First-principles data

Compound; Symmetry; System; Theory; V/N [Å3/atom]; expt.
monoclinic LaMg₁₁Cd; No. 12; -; DFT (r2SCAN); 23.8; -
CdAs2; I4122; -; DFT (r2SCAN); 25.4; -
tetragonal NbGeSb; No. 129; -; DFT (r2SCAN); 19.1; -
orthorhombic Sc₅AsS₄; No. 71; -; DFT (r2SCAN); 18.2; -
orthorhombic CaNb₂O₄; No. 57; -; r2SCANh; 12.5; volume = 12.55 Å³/atom (diffraction)
monoclinic CuGaTeS; No. 9; -; hybrid DFT (HSE06); 22.9; -
monoclinic La₃Ni₄Ga₂; No. 12; -; r2SCAN+rVV10; 19.3; volume = 19.89 Å³/atom (diffraction)
SrCu3Sb2; C2/m; -; DFT (r2SCAN); 21.1; -
monoclinic K₃NpO₄(O₂); No. 14; -; DFT (r2SCAN); 18.2; -
monoclinic Zn₁₆Ti₇SnO₃₂; No. 12; -; r2SCANh; 10.8; -
cubic N₈Te₆; No. 225; spin-paired calculation; r2SCAN+rVV10; 20.6; -
orthorhombic dithallium pentasulfide; No. 19; -; r2SCAN+rVV10; 25.7; volume = 25.97 Å³/atom (diffraction)